orthorhombic Ir5 Ta1 (Cmmm, orthorhombic), gap: HSE06 by an index that was given by hand (remark: with an index that was given by hand) → mask-induced best-focus difference between two pitches 12.0 nm, absorber thickness for OD = 3 at λ = 193 nm 41 nm, dense-line contrast of the mask 91.0 %, 193 nm refractive index (RI) of the film 1.20, extinction coefficient κ of the film at a wavelength of 193 nm 2.70
trigonal Ba5 Nb4 O15 (P-3m1, trigonal) by r2SCAN meta-GGA → mean atomic volume 14.4 Å3/atom [lab value: volume = 14.28 Å³/atom (298 K, diffraction)]